Computed values

r2SCAN gives LiZr3Zn4 (space group Im-3m) (remark: the magnetic order is undecided) a maximum local magnetic moment of 0.11 μ_B, a magnetisation μ0M of 0.05 T, an absolute value of the spin polarization at EF of 36 % and an energy of the lowest non-ferromagnetic order relative to the ferromagnetic state of 1 meV per magnetic atom.
HSE06 predicts that Ni5O6 (space group C2/m) has a maximum local magnetic moment of 1.67 μ_B, a magnetisation μ0M of 0.00 T and an energy of the lowest non-ferromagnetic order relative to the ferromagnetic state of -56 meV per magnetic atom.
r2SCAN+U predicts that GaCrMo2O8 (space group Immm) has a maximum local magnetic moment of 2.42 μ_B, a magnetisation μ0M of 0.46 T and an energy of the lowest non-ferromagnetic order relative to the ferromagnetic state of 1.9 meV per magnetic atom.
r2SCAN+U predicts that Mn3Si2O(PO4)6 (space group P-31c) has a maximum local magnetic moment of 2.61 μ_B, a magnetisation μ0M of 0.00 T and an energy of the lowest non-ferromagnetic order relative to the ferromagnetic state of -7 meV per magnetic atom.
r2SCAN gives Ba5AuTa24O66 (space group C2) (remark: the magnetic order is undecided) a maximum local magnetic moment of 0.40 μ_B and a magnetisation μ0M of 0.01 T.
r2SCAN gives Tm6CuSb2 (space group P-62m) (remark: 4f moments left out) a maximum local magnetic moment of 0.31 μ_B, a magnetisation μ0M of 0.22 T, an absolute value of the spin polarization at EF of 16 % and an energy of the lowest non-ferromagnetic order relative to the ferromagnetic state of 5 meV per magnetic atom.
r2SCAN+U gives ZnFe7Si4O16 (space group Pmn2_1) a maximum local magnetic moment of 3.49 μ_B, a magnetisation μ0M of 0.00 T and an energy of the lowest non-ferromagnetic order relative to the ferromagnetic state of -13 meV per magnetic atom.
r2SCAN predicts that Ti4MoN6 (space group C2/m) (remark: the magnetic order is undecided) has a maximum local magnetic moment of 0.09 μ_B, a magnetisation μ0M of 0.02 T, an absolute value of the spin polarization at EF of 2 % and an energy of the lowest non-ferromagnetic order relative to the ferromagnetic state of 0.0 meV per magnetic atom.
r2SCAN+rVV10 predicts that Yb2GeS4 (space group Pnma) (remark: the magnetic order is undecided) has a maximum local magnetic moment of 0.15 μ_B, a magnetisation μ0M of 0.00 T and an energy of the lowest non-ferromagnetic order relative to the ferromagnetic state of -1 meV per magnetic atom.
r2SCAN gives TiNiRh2 (space group Cmcm) a maximum local magnetic moment of 0.67 μ_B, a magnetisation μ0M of 0.22 T, an absolute value of the spin polarization at EF of 20 % and an energy of the lowest non-ferromagnetic order relative to the ferromagnetic state of 22.4 meV per magnetic atom.
r2SCAN predicts that Fe3Te4 (space group Fd-3m) has a maximum local magnetic moment of 3.20 μ_B, a magnetisation μ0M of 0.21 T, an absolute value of the spin polarization at EF of 41 % and an energy of the lowest non-ferromagnetic order relative to the ferromagnetic state of -198 meV per magnetic atom.
r2SCAN+rVV10 predicts that Sr3Zr4Zn10 (space group P-6m2) (remark: the magnetic order is undecided) has a maximum local magnetic moment of 0.05 μ_B, a magnetisation μ0M of 0.02 T and an absolute value of the spin polarization at EF of 6 %.
r2SCAN+U predicts that Mo2O5 (space group Pmmn) has a maximum local magnetic moment of 0.40 μ_B, a magnetisation μ0M of 0.00 T and an energy of the lowest non-ferromagnetic order relative to the ferromagnetic state of -119 meV per magnetic atom.
r2SCAN+rVV10 gives BaCa2Ru2O7 (space group P4_2/mnm) (remark: the magnetic order is undecided) a maximum local magnetic moment of 1.09 μ_B, a magnetisation μ0M of 0.31 T, an absolute value of the spin polarization at EF of 92 % and an energy of the lowest non-ferromagnetic order relative to the ferromagnetic state of 0.0 meV per magnetic atom.
HSE06 predicts that gallium ferrite (FeGaO3) (space group R-3) has a maximum local magnetic moment of 3.99 μ_B, a magnetisation μ0M of 0.00 T and an energy of the lowest non-ferromagnetic order relative to the ferromagnetic state of -11 meV per magnetic atom. As measured, FeGaO3 (Pna21) has an ordered moment of 4.5 μB (for Fe, Fe2 site). As measured, FeGaO3 (orthorhombic Pc2_1n, Pna21) has a saturation moment per atom of 0.09 μB (ceramic, 5 K, vibrating sample magnetometry).
r2SCAN gives BeGaVO4 (space group Pnma) (remark: the magnetic order is undecided) a maximum local magnetic moment of 1.55 μ_B, a magnetisation μ0M of 0.00 T and an energy of the lowest non-ferromagnetic order relative to the ferromagnetic state of -1 meV per magnetic atom.
r2SCAN+U predicts that α-Sr2VO4 (space group I4/mmm) has a maximum local magnetic moment of 0.77 μ_B, a magnetisation μ0M of 0.00 T and an energy of the lowest non-ferromagnetic order relative to the ferromagnetic state of -11 meV per magnetic atom.
r2SCAN+U gives LiFeB2O5 (space group P-1) a maximum local magnetic moment of 4.01 μ_B, a magnetisation μ0M of 0.00 T and an energy of the lowest non-ferromagnetic order relative to the ferromagnetic state of -10 meV per magnetic atom.
r2SCAN+U predicts that Mg8Ni15RhO24 (space group Cmm2) has a maximum local magnetic moment of 1.67 μ_B, a magnetisation μ0M of 0.03 T and an energy of the lowest non-ferromagnetic order relative to the ferromagnetic state of -66 meV per magnetic atom.
r2SCAN gives Ti2IrBe (space group Fm-3m) a maximum local magnetic moment of 0.12 μ_B, a magnetisation μ0M of 0.06 T and an absolute value of the spin polarization at EF of 28 %.
r2SCAN gives CrTi2O6 (space group Pmma) (remark: the magnetic order is undecided) a maximum local magnetic moment of 1.89 μ_B, a magnetisation μ0M of 0.26 T, an absolute value of the spin polarization at EF of 100 % and an energy of the lowest non-ferromagnetic order relative to the ferromagnetic state of 0.0 meV per magnetic atom.
r2SCAN predicts that Ti37S40 (space group P-6m2) (remark: the magnetic order is undecided) has a maximum local magnetic moment of 0.16 μ_B, a magnetisation μ0M of 0.02 T, an absolute value of the spin polarization at EF of 16 % and an energy of the lowest non-ferromagnetic order relative to the ferromagnetic state of 3 meV per magnetic atom.
r2SCAN gives Ba2SrNiNb2O9 (space group P-3m1) a maximum local magnetic moment of 1.67 μ_B, a magnetisation μ0M of 0.00 T and an energy of the lowest non-ferromagnetic order relative to the ferromagnetic state of -3 meV per magnetic atom.
r2SCAN predicts that Mn2Fe7Si3 (space group P3m1) (remark: the magnetic order is undecided) has a maximum local magnetic moment of 2.88 μ_B, a magnetisation μ0M of 1.15 T, an absolute value of the spin polarization at EF of 26 % and an energy of the lowest non-ferromagnetic order relative to the ferromagnetic state of -26 meV per magnetic atom.
r2SCAN gives BaMn3Co8Sn5 (space group P4/mmm) (remark: the magnetic order is undecided) a maximum local magnetic moment of 3.39 μ_B, a magnetisation μ0M of 0.00 T, an absolute value of the spin polarization at EF of 0.00 % and an energy of the lowest non-ferromagnetic order relative to the ferromagnetic state of -1 meV per magnetic atom.
r2SCAN predicts that Ti2FeNi13Zn8Ga2Al4 (space group Amm2) (remark: the magnetic order is undecided) has a maximum local magnetic moment of 1.82 μ_B, a magnetisation μ0M of 0.04 T, an absolute value of the spin polarization at EF of 0.00 % and an energy of the lowest non-ferromagnetic order relative to the ferromagnetic state of 1 meV per magnetic atom.
r2SCAN predicts that Y2Al2C3 (space group R-3m) (remark: the magnetic order is undecided) has a maximum local magnetic moment of 0.18 μ_B, a magnetisation μ0M of 0.03 T and an absolute value of the spin polarization at EF of 30 %.
r2SCAN+rVV10 predicts that VS3 (space group P21/m) has a maximum local magnetic moment of 1.07 μ_B, a magnetisation μ0M of 0.00 T and an energy of the lowest non-ferromagnetic order relative to the ferromagnetic state of -36 meV per magnetic atom.
r2SCAN predicts that Sc7Co12Ni5 (space group P-43m) has a maximum local magnetic moment of 1.61 μ_B, a magnetisation μ0M of 0.55 T, an absolute value of the spin polarization at EF of 53 % and an energy of the lowest non-ferromagnetic order relative to the ferromagnetic state of 76 meV per magnetic atom.
r2SCAN gives Ti4Al2Bi (space group P4/nmm) a maximum local magnetic moment of 0.97 μ_B, a magnetisation μ0M of 0.00 T, an absolute value of the spin polarization at EF of 0.00 % and an energy of the lowest non-ferromagnetic order relative to the ferromagnetic state of -59.8 meV per magnetic atom.
r2SCAN gives LiGdHg22Cd8S32 (space group P-42m) (remark: the magnetic order is undecided) a maximum local magnetic moment of 6.97 μ_B, a magnetisation μ0M of 0.05 T and an energy of the lowest non-ferromagnetic order relative to the ferromagnetic state of 0.0 meV per magnetic atom.
r2SCAN gives MoPt3 (space group I4/mmm) a maximum local magnetic moment of 0.43 μ_B, a magnetisation μ0M of 0.10 T, an absolute value of the spin polarization at EF of 1 % and an energy of the lowest non-ferromagnetic order relative to the ferromagnetic state of 6 meV per magnetic atom.